Calculated properties

SrCa2F6 [I4/mmm, No. 139], +2% (001) biaxial strain, out-of-plane dimension fixed | GGA-PBE (remark: doubtful) | hole mass (harmonic mean over directions) 2.019 m_e
TaRuIrCo [Pmmm], at 7.5 GPa | GGA-PBE | density of states within about 0.2 eV of the Fermi level 0.832 states/eV per atom | mean Fermi velocity 3.982 10⁵ m/s
Ti3Nb3Ga2 [Pmm2, No. 25] | PET-MAD-S 1.6 (machine-learned potential) | lowest optical phonon at the zone centre (negative if imaginary) 78.21 cm⁻¹
Sr2ScNbO6 [I4/m, No. 87], -1.5% strain applied along the [100] axis | GGA-PBEsol | volume 12.8 Å³/atom
SnSi2O6 [C2, No. 5], +2% strain applied along the [100] axis | LDA | calculated band gap 3.34 eV
W2MnB2 [P4/mbm, No. 127] | MACE-MPA-0 (machine-learned potential) | energy of formation -0.42 eV/atom
In2GaAlN4 [P3m1], at 12 GPa | GGA-PBE | calculated band gap 0.75 eV
Ga8Te3Se2S3 [P4mm] | LDA | density of states within about 0.4 eV of the Fermi level 0.359 states/eV per atom
SrGa2ZrO6 [R32] | MACE-MPA-0 (machine-learned potential) | volume 11.5 Å³/atom
1T-hafnium diselenide | PBE+D3(BJ) | volume 24.2 Å³/atom
HfSn2GeO8 [Cmm2, No. 35] | LDA+U | hole mass (harmonic mean over directions) 1.593 m_e
MoZrN2 [P-6m2, No. 187] | GGA-PBEsol (remark: without LO-TO splitting) | top optical phonon 553 cm-1
KFeSe2 [C2/c, No. 15] | r²SCAN (remark: not the ground state) | density of states within about 0.2 eV of the Fermi level 0.308 states/eV per atom | spin polarisation near the Fermi level 98.23 % | largest spin moment on one atom 2.776 μB; vs experiment: ordered moment 3 μB (for Fe, moment perpendicular to chain)
AsSbO4 [Pnna, No. 52] | GGA-PBE | density 5.475 g/cm³ | mean distance to the nearest neighbour 1.915 Å | lattice constant a 5.468 Å | lattice constant b 11.83 Å | lattice constant c 4.889 Å | mean distance from the Sb site to its 2 nearest neighbours 1.967 Å
WMoN2 [P-3m1] | PBEsol+SOC | calculated band gap 0.00 eV
Pt3SSe5 [P3m1, No. 156], +2% (0001) biaxial strain, out-of-plane dimension fixed | optB88-vdW | density of states within about 0.2 eV of the Fermi level 0.209 states/eV per atom
SnZnO2 [P3m1, No. 156] | r²SCAN | hole mass (harmonic mean over directions) 0.879 m_e
ordered Cd0.8Hg0.2S0.2Se0.8 [R3m, No. 160] | GGA-PBEsol | volume 27.7 Å³/atom
HfP2S6 [Fdd2, No. 43], +0.5% (001) biaxial strain | PET-MAD-S 1.6 (machine-learned potential) | volume 27.8 Å³/atom
Gd5Sn2Ge2 [Cmce, No. 64] | PBE+U | net moment 4.05 μB/atom
Al4PAs3 [Amm2], -0.8% biaxial strain in the (001) plane | GGA-PBEsol | volume 22.1 Å³/atom
MnFeBr4, sheet, uniaxially strained in-plane by +1%, normal to a shortest lattice vector | RPBE | net moment 1.50 μB/atom
Ti2IrPdSi4 [Pm, No. 6] | PET-OMat-S (machine-learned potential) | lowest optical phonon at the zone centre (negative if imaginary) 71.72 cm⁻¹
EuZnS2 [R-3m, No. 166] | GGA-PBE | lattice constant a 3.927 Å | lattice constant c 18.81 Å | density 5.583 g/cm³ | mean distance to the nearest neighbour 2.701 Å
NiPd [P-6m2, No. 187] | EAM (force field) | lowest optical phonon at the zone centre (negative if imaginary) 98.69 cm⁻¹
VW2NbS8 [P3m1, No. 156], +1.5% (0001) biaxial strain | vdW-DF2 | net moment 0.07 μB/atom
protoenstatite (magnesium metasilicate) | PET-OMAD-S+D3(BJ) (machine-learned potential) | volume 10.6 Å³/atom; vs experiment: volume 10.75 Å³/atom (diffraction)
yttrium tantalate (YTaO4) [P-4m2, No. 115] | GGA-PBEsol (remark: doubtful) | mean electron mass 0.66 m_e
zinc-blende Si0.5Ge0.5, -1.2% (110) biaxial strain | GGA-PBE | energy relative to the unstrained cell 3.574 meV/atom | mean in-plane stress, positive in tension -2.166 GPa
RhIrAl2 [P4/mmm, No. 123] | GGA-PBE | density 10.64 g/cm³ | mean distance to the nearest neighbour 2.606 Å | lattice constant a 4.265 Å | lattice constant c 2.996 Å | mean distance from the Ir site to its 8 nearest neighbours 2.606 Å
NaZn2Ge2 [I4/mmm, No. 139], constrained to the SrZn2Ge2 lattice | GGA-PBEsol | density of states within about 0.2 eV of the Fermi level 0.248 states/eV per atom
LaScHf2O7 [C2], on the lattice of YScHf2O7 | GGA-PBEsol | calculated band gap 4.00 eV